Computed values

Calculations on O8Sr3Ta2 (R-3m) with GAM yield a theoretical widest gap near the Fermi level of 4.316 eV and a theoretical gap between filled and empty levels of 4.316 eV.

With HSE, we obtain for the point defect I_Se (site 4 of 4) in ordered Sn0.25Ge0.75Se2 (C2) (on 1 of 24 sublattice sites) a theoretical widest gap near the Fermi level of 1.398 eV and a theoretical gap between filled and empty levels of 0.000 eV.

With PBEsol+D3(BJ), we obtain for ordered GaTe0.25S0.75 (Cm) a theoretical widest gap near the Fermi level of 1.042 eV and a theoretical gap between filled and empty levels of 1.042 eV.

With vdW-DF-cx, we obtain for C2NaO2 (P21/c) a theoretical widest gap near the Fermi level of 2.518 eV and a theoretical gap between filled and empty levels of 2.518 eV.

Calculations on Th3P4-type Hf3N4 with DFT-LDA yield a theoretical widest gap near the Fermi level of 1.014 eV and a theoretical gap between filled and empty levels of 1.014 eV. In experiments on it, the band gap is 1.8 eV (cubic Th3P4 type, nearly direct; spectroscopy combined with theory, soft X-ray spectroscopy).

Calculations on the neutral point defect Mg_Zn (site 4 of 4) in HgMgS6Zn4 (P3m1) (supercell size: 36 atoms) with revPBE0 yield a theoretical widest gap near the Fermi level of 2.932 eV and a theoretical gap between filled and empty levels of 2.932 eV.

With GGA-PBEsol, we obtain for the neutral point defect V_Na (6-fold site) in Br5Fr2Na3 (C2/m) (supercell size: 30 atoms) a theoretical widest gap near the Fermi level of 3.800 eV and a theoretical gap between filled and empty levels of 0.000 eV.

Calculations on the neutral point defect Zn_i in CaRb2Se4Zn2 (C2/m) (supercell size: 36 atoms) with GW (G0W0@PBEsol) yield a theoretical widest gap near the Fermi level of 2.215 eV and a theoretical gap between filled and empty levels of 2.215 eV.

Calculations on Al substituting for Ag in Ag2O3 (Fdd2) (1 in 12) with HSE yield a theoretical widest gap near the Fermi level of 1.413 eV and a theoretical gap between filled and empty levels of 1.413 eV.

With GGA-PBEsol, we obtain for the neutral point defect Au_Br (site 2 of 2) in AuBr3Rb4 (Cmmm) (supercell size: 32 atoms) a theoretical widest gap near the Fermi level of 3.247 eV and a theoretical gap between filled and empty levels of 3.247 eV.

Calculations on wolframite-type GaO4Ta (P2/c) with HSE yield a theoretical widest gap near the Fermi level of 5.199 eV and a theoretical gap between filled and empty levels of 5.199 eV. Experimentally, GaO4Ta (P2/c) has a band gap of 4.61 eV (powder, diffuse reflectance).

Calculations on the point defect Br_Te (site 3 of 3) in Ag3PTe4 (Pmn21) (x_Br = 12.5%) with r2SCAN+D3(BJ) yield a theoretical widest gap near the Fermi level of 0.412 eV and a theoretical gap between filled and empty levels of 0.000 eV.

With DD-RSH-CAM, we obtain for a neutral O vacancy (next to 2 Sb and 1 Sc) in ScSbO4 (C2/c) (24-atom cell) a theoretical widest gap near the Fermi level of 4.251 eV and a theoretical gap between filled and empty levels of 4.251 eV.

With vdW-DF2, we obtain for Mo4Se5Te3 (Pm) a theoretical widest gap near the Fermi level of 0.739 eV and a theoretical gap between filled and empty levels of 0.739 eV.

Calculations on the neutral point defect V_N (site 3 of 7) in Al2Ga4InN7 (Cm) (supercell size: 42 atoms) with B1WC (remark: doubtful) yield a theoretical widest gap near the Fermi level of 1.270 eV, a net spin moment of the cell of 0.500 μB and a largest spin moment on one atom of 0.069 μB.

Calculations on Ge substituting for Al in InAlPAs (I212121) (1 in 8) with GGA-PBEsol yield a theoretical widest gap near the Fermi level of 0.821 eV and a theoretical gap between filled and empty levels of 0.000 eV.

With r²SCAN, we obtain for the neutral point defect V_Mn in Cl3KMn (P-1) (supercell size: 30 atoms) a theoretical widest gap near the Fermi level of 1.457 eV and a theoretical gap between filled and empty levels of 0.614 eV.

With ωB97X, we obtain for a neutral Te vacancy (next to 1 Cd and 3 Zn) in Mg2CdZnTe4 (R3m) (32-atom cell) a theoretical widest gap near the Fermi level of 5.970 eV and a theoretical gap between filled and empty levels of 5.970 eV.

With DFT-LDA, we obtain for AlGa2InP4 (Pmm2) a theoretical widest gap near the Fermi level of 1.401 eV and a theoretical gap between filled and empty levels of 1.401 eV.

With HSE, we obtain for the neutral point defect V_B in AlBN2 (P-4m2) (supercell size: 32 atoms) (remark: doubtful: a hybrid seldom loses a moment, so this one has probably kept a false state from its start) a theoretical widest gap near the Fermi level of 2.024 eV, a theoretical gap between filled and empty levels of 0.000 eV, a net spin moment of the cell of 0.000 μB and a largest spin moment on one atom of 0.000 μB.

Calculations on O5SrV2 (P21/m) with r2SCAN0 (remark: doubtful) yield a theoretical widest gap near the Fermi level of 4.555 eV.

Calculations on the point defect Nb_W in F8OW2 (C2/m) (on 1 of 6 sublattice sites) with r2SCAN+rVV10 yield a theoretical widest gap near the Fermi level of 4.579 eV and a theoretical gap between filled and empty levels of 0.000 eV.

Calculations on As5Ga2In4P (Pmm2) with HSE yield a theoretical widest gap near the Fermi level of 0.709 eV and a theoretical gap between filled and empty levels of 0.709 eV.

Calculations on the point defect P_Si in cubic inverse perovskite Ca3OSi (on 1 of 7 sublattice sites) with HSE yield a theoretical widest gap near the Fermi level of 0.543 eV and a theoretical gap between filled and empty levels of 0.000 eV. Measurements on undoped Ca3OSi (Pnma) find a band gap of 0.87 eV (powder, diffuse reflectance).